Simulation summary

We ran r2SCAN+rVV10 on an indium atom occupying a silicon lattice site (In_{Si}) (site 1 of 5) in VCo2NiSi5 (P3m1) (1 in 20) and found that its energy of substitution is 1.7 eV.

We ran HSE06 on Ir substituting for Ru in Y3RuO7 (C2221) (1 in 4) (remark: not the ground state) and found that its energy of substitution is 1.4 eV.

In the lab, W0.5Mo0.5S2 (alloy, P63/mmc) shows a band gap of 2.2 eV (1 layer, 300 K, scanning tunnelling spectroscopy). When an ultrathin sheet of ordered W0.5Mo0.5S2 (Pc) (2 layers) is calculated with r2SCAN+D3(BJ), the computed band gap E_g is 1.4 eV.

When a slab model of the (100) surface of Sr2RhCuO6 (about 10 Å thick, with C for the outermost O) is calculated with LDA, the maximum spin magnetic moment on a single atom is 0.893 μ_B.

When MgHg2Te3(100) (Cmc21) (13.7 Å film) is calculated with HSE06, the computed minimum direct energy gap is 1.796 eV.

When La6SbTe3S2 (C2/m) is calculated with PET-OMat-S (machine-learned potential), the shear modulus (VRH average) is 27.83 GPa, the E_Hill is 72.01 GPa, the Poisson's ratio (Hill) is 0.294, the v_L (polycrystal) is 3.918 km/s, the transverse sound velocity v_t of the polycrystalline aggregate is 2.117 km/s and the elastic Debye temperature θ_D is 223.3 K.

When a titanium atom occupying an yttrium lattice site (Ti_{Y}) in Y6MoO12 (R-3) (1 in 12) is calculated with r2SCAN+D3(BJ), the energy of substitution is 1.4 eV.

We ran PBEsol on an arsenic atom occupying a sulfur lattice site (As_{S}) in Li6S2Se (C2/m) (1 in 8) and found that its energy of substitution is 3.5 eV.

We ran r2SCAN on La2Pd2Ge(101) (P4/mbm) (10.6 Å film) and found that its mean nearest-neighbor separation is 2.731 Å, its film thickness (nucleus to nucleus) is 9.470 Å and its minimum nearest-neighbour distance is 2.546 Å.

We ran HSE12 on InTiF5 (Imm2) and found that its computed band gap E_g is 2.7 eV.

When Nb4W3Mo2(10-10) (P-3m1) (7.8 Å film) is calculated with r2SCAN, the work function Φ is 3.9 eV.

When Br substituting for B in Cr2B (I4/mcm) (1 in 8) is calculated with r2SCAN, the unit cell dimension a is 5.192 Å, the lattice parameter c is 4.318 Å, the average distance from the dopant site to its 10 nearest neighbors is 2.345 Å and the lattice volume change on a per-atom basis is 5.079 %.

When a neutral H interstitial in Ca2RuZn3 (R-3m) (24-atom cell) is calculated with r2SCAN+D3(BJ)-ATM, the density of states within about 0.4 eV of the Fermi energy is 0.454 states/eV per atom.

When a strontium atom occupying a sodium lattice site (Sr_{Na}) in Cs2NaYbCl6 (Fm-3m) (1 in 4) is calculated with rev-vdW-DF2, the energy of substitution is 1.0 eV.

We ran Hartree-Fock on VFe4AlSi2 (R-3m) and found that its computed largest gap near E_F is 4.801 eV and its computed gap between the highest occupied and lowest unoccupied levels is 4.801 eV.

We ran r2SCAN on an aluminum atom occupying a mercury lattice site (Al_{Hg}) (site 1 of 3) in Hg3Zn4Te7 (P1) (1 in 6) and found that its computed largest gap near E_F is 0.684 eV and its computed gap between the highest occupied and lowest unoccupied levels is 0.000 eV.

When a neutral technetium interstitial (Tc_{i}) in CsTcCl6 (R-3m) (32-atom cell, from the pure elements) is calculated with PBEsol, the defect formation energy is 2.1 eV.

We ran r2SCAN on ordered Cd0.8Zn0.2S0.8Te0.2 (C2) and found that its average electron effective mass is 0.14 m_e.

We ran r2SCAN on Ti3Ru (P4/mmm) and found that its density of states within about 0.2 eV of the Fermi energy is 1.187 states/eV per atom and its average Fermi velocity is 2.856 10⁵ m/s.

When Ba substituting for La (7-fold site) in La2SiO5 (P21/c) (1 in 8) is calculated with AM05 (remark: doubtful: it includes the strain energy of another functional's geometry), the energy of substitution is 4.3 eV.

We ran r2SCAN on the (010) surface of W3Mo2Ni (Amm2) (8.1 Å film) and found that its density of states within about 0.2 eV of the Fermi energy is 0.820 states/eV per atom.

When a neutral O interstitial in Ti6NiBi2 (P31m) (27-atom cell) is calculated with PBEsol, the density of states within about 0.4 eV of the Fermi energy is 0.920 states/eV per atom.

We ran HSE06+D3(BJ) on Sb substituting for Se (site 8 of 9) in Nb4MoSSe9 (R3m) (11.1% Sb) and found that its maximum spin magnetic moment on a single atom is 0.709 μ_B.

When ordered Hf0.5Zr0.5N(010) (C2/m) (6.3 Å film) is calculated with WC, the work function Φ is 3.8 eV.